DFT results

Calculations on GaB3P4 (P-43m, #215) with GFN1-xTB (tight binding) (remark: without LO-TO splitting) yield a highest zone-center phonon of 649 cm-1. With PBEsol, we obtain for Cs2LiSbI6 (Fm-3m, #225) (at 6 GPa) (remark: without LO-TO splitting) a highest zone-center phonon of 345 cm-1. With PET-MAD-S 1.6 (machine-learned potential), we obtain for a sheet of Sb2SeTe2 (remark: without LO-TO splitting) a highest zone-center phonon of 190 cm-1. Calculations on Ag9InBi2 (P-6m2, #187) with PET-OMAD-S (machine-learned potential) (remark: without LO-TO splitting) yield a highest zone-center phonon of 165 cm-1. With MACE-MPA-0 (machine-learned potential), we obtain for CoCuAl2 (P2/m, #10) (remark: without LO-TO splitting) a highest zone-center phonon of 345 cm-1. With PBEsol, we obtain for a 2D form of TiS2 (remark: without LO-TO splitting) a highest zone-center phonon of 387 cm-1. With GFN1-xTB (tight binding), we obtain for AlB3N2P2 (R3m, #160) (remark: without LO-TO splitting) a highest zone-center phonon of 869 cm-1. With CHGNet 0.3.0 (machine-learned potential), we obtain for a 2D form of Mo2SSe3 (isotropic in-plane strain of +1.5%) (remark: without LO-TO splitting) a highest zone-center phonon of 342 cm-1. Calculations on LuNi2Si2 (I4/mmm) (-3% biaxial strain in the (001) plane) with PET-MAD-S 1.6 (machine-learned potential) (remark: without LO-TO splitting) yield a highest zone-center phonon of 403 cm-1. With PBE, we obtain for double perovskite Ba2YNbO6 (at the lattice parameters of Ba2ScNbO6) (remark: without LO-TO splitting) a highest zone-center phonon of 862 cm-1. In the lab, unstrained Ba2YNbO6 (Fm-3m) shows a highest zone-centre phonon of 806 cm⁻¹ (powder, Raman). Calculations on NaSbF6 (Fm-3m) (+0.8% uniaxial strain along [110]) with PBEsol (remark: without LO-TO splitting) yield a highest zone-center phonon of 628 cm-1. Calculations on SnSi2 (I-4m2, #119) (-1.6% (110) biaxial strain) with GFN1-xTB (tight binding) (remark: without LO-TO splitting) yield a highest zone-center phonon of 456 cm-1.